[DFT (PBEsol)] AgAuO (Cmme, #67): lattice constant a = 6.356 angstrom, length of lattice vector b = 7.607 angstrom, c = 4.245 angstrom
[rev-vdW-DF2] ordered PdTe0.5Se1.5 (Pc, #7): lattice constant a = 6.352 angstrom, length of lattice vector b = 6.305 angstrom, c = 6.366 angstrom
[PBE+D3(BJ)] ordered Zr0.5Ti0.5Se2 (P2/m, #10): lattice constant a = 5.930 angstrom, length of lattice vector b = 3.613 angstrom, c = 6.267 angstrom
[DFT (PBEsol)] HfZrSi2O8 (I-4m2): lattice constant a = 6.590 angstrom, c = 5.973 angstrom, density = 5.812 g/cm³, average distance from each atom to its closest neighbor = 1.713 angstrom, mean Si–neighbor distance (4 nearest neighbors) = 1.632 angstrom
[DFT (PBE)] Sr4AlTaO8 (C2/m, #12), nitrogen dopant on an oxygen site (N_O) (next to 1 Ta), 12.5% N-doped: lattice constant a = 13.38 angstrom, length of lattice vector b = 3.972 angstrom, c = 7.802 angstrom, mean dopant–nearest-neighbour distance = 2.057 angstrom, relative change in mean atomic volume = 1.374 %
[r2SCAN meta-GGA] ordered Ta0.25Nb0.75N (Imm2, #44), bismuth dopant on a niobium site (Bi_Nb) (site 2 of 2), 16.7% Bi-doped: lattice constant a = 3.018 angstrom, length of lattice vector b = 11.36 angstrom, c = 5.250 angstrom, average of the 6 shortest interatomic distances from the doping site = 2.430 angstrom, relative change in mean atomic volume = 5.656 %
[DFT (PBEsol)] LiFe6Ge4 (R-3m, #166) (remark: not the ground state): lattice constant a = 4.944 angstrom, c = 19.05 angstrom, density = 7.813 g/cm³, average distance from each atom to its closest neighbor = 2.416 angstrom, closest atom–atom distance = 2.405 angstrom; vs observed: a = 5.052, c = 19.675 Å (powder X-ray diffraction); LiFe6Ge4 (monoclinic, C2/m): density 7.1 g/cm³ (directly measured, not X-ray density)
[DFT (PBEsol)] Cs2CuNbSe4 (Fddd): lattice constant a = 5.720 angstrom, length of lattice vector b = 14.46 angstrom, c = 25.17 angstrom, density = 4.712 g/cm³, average distance from each atom to its closest neighbor = 2.720 angstrom, closest atom–atom distance = 2.409 angstrom; vs observed: a = 5.804, b = 14.486, c = 25.418 Å (293 K, diffraction, on the paper's own axes)
[DFT (PBEsol)] Si (R-3m), under -2% of biaxial strain in the (111) plane: lattice constant a = 3.766 angstrom, c = 9.507 angstrom
[DFT (PBEsol)] D019 Ti3Sn (P63/mmc): lattice constant a = 5.835 angstrom, c = 4.698 angstrom; vs observed: a = 5.916, c = 4.764 Å (hexagonal D0_19, literature value)
[DFT (PBE)] galena (PbS): lattice constant a = 6.012 angstrom, density = 7.312 g/cm³, average distance from each atom to its closest neighbor = 3.006 angstrom, mean S–neighbor distance (6 nearest neighbors) = 3.006 angstrom; vs observed: a = 5.94 Å (295 K, synchrotron X-ray powder diffraction), density 7.5973 g/cm³ (cubic)
[PBE+D3(BJ)] ordered HfS0.5Se1.5 (P3m1, #156), at a (0001) biaxial strain of -2%: lattice constant a = 3.612 angstrom, c = 12.10 angstrom
[DFT (PBEsol)] Fe5Pt2Ni3 (P4/mmm, #123), ruthenium dopant on an iron site (Ru_Fe) (next to 4 Fe and 8 Pt), 10% Ru-doped: lattice constant a = 2.595 angstrom, c = 17.86 angstrom, average of the 12 shortest interatomic distances from the doping site = 2.662 angstrom, relative change in mean atomic volume = 0.877 %
[DFT (PBEsol)] TiSiC2 (P3m1, #156), phosphorus dopant on a carbon site (P_C) (site 6 of 6), 1-in-18 replacement: lattice constant a = 3.192 angstrom, c = 16.14 angstrom, average of the 4 shortest interatomic distances from the doping site = 2.318 angstrom, relative change in mean atomic volume = 2.532 %
[DFT (PBEsol)] defect chalcopyrite HgGa2Te4, cadmium dopant on a gallium site (Cd_Ga) (site 1 of 2), 1-in-10 replacement: lattice constant a = 6.087 angstrom, c = 11.86 angstrom, average of the 4 shortest interatomic distances from the doping site = 2.778 angstrom, relative change in mean atomic volume = 0.265 %
[DFT (PBE)] ilmenite MgSnO3: lattice constant a = 5.330 angstrom, c = 14.28 angstrom, density = 5.416 g/cm³, average distance from each atom to its closest neighbor = 2.063 angstrom, closest atom–atom distance = 2.059 angstrom; vs observed: a = 5.234 Å (rhombohedral)
[DFT (PBEsol)] GaAl2Sb3, (11-20)-oriented slab, around 9 Å thick, {110} surface in the parent cubic setting: lattice constant a = 7.535 angstrom, length of lattice vector b = 10.65 angstrom, average distance from each atom to its closest neighbor = 2.652 angstrom, thickness between the outermost atoms = 7.164 angstrom
[DFT (PBEsol)] Co3NiSi8 (Cmmm, #65): lattice constant a = 7.537 angstrom, length of lattice vector b = 10.64 angstrom, c = 3.757 angstrom
[r2SCAN meta-GGA] ThAu (Cmcm), Ba substituting for Th, 1 in 12: lattice constant a = 3.965 angstrom, length of lattice vector b = 11.48 angstrom, c = 4.688 angstrom, average of the 7 shortest interatomic distances from the doping site = 3.332 angstrom, relative change in mean atomic volume = 2.309 %
[r2SCAN meta-GGA] CdZn5S3Se3 (P3m1, #156): lattice constant a = 3.946 angstrom, c = 19.59 angstrom
[DFT (PBEsol)] NbSiC2 (P63mc), Ta substituting for Nb (site 2 of 2), 8.33% Ta: lattice constant a = 3.195 angstrom, c = 22.02 angstrom, average of the 4 shortest interatomic distances from the doping site = 2.074 angstrom, relative change in mean atomic volume = 0.019 %
[DFT (PBEsol)] delta′-NbN, tantalum dopant on a niobium site (Ta_Nb), 12.5% Ta-doped: lattice constant a = 2.957 angstrom, c = 5.518 angstrom, average of the 6 shortest interatomic distances from the doping site = 2.182 angstrom, relative change in mean atomic volume = -0.001 %
[PBE+D3(BJ)] ordered In0.25Ga0.75Se (Cm, #8): lattice constant a = 16.27 angstrom, length of lattice vector b = 3.838 angstrom, c = 6.655 angstrom, angle between the a and c axes of the conventional cell = 98.01 degrees
[DFT (PBE)] AgInTe2 (R3m, #160): lattice constant a = 4.662 angstrom, c = 22.45 angstrom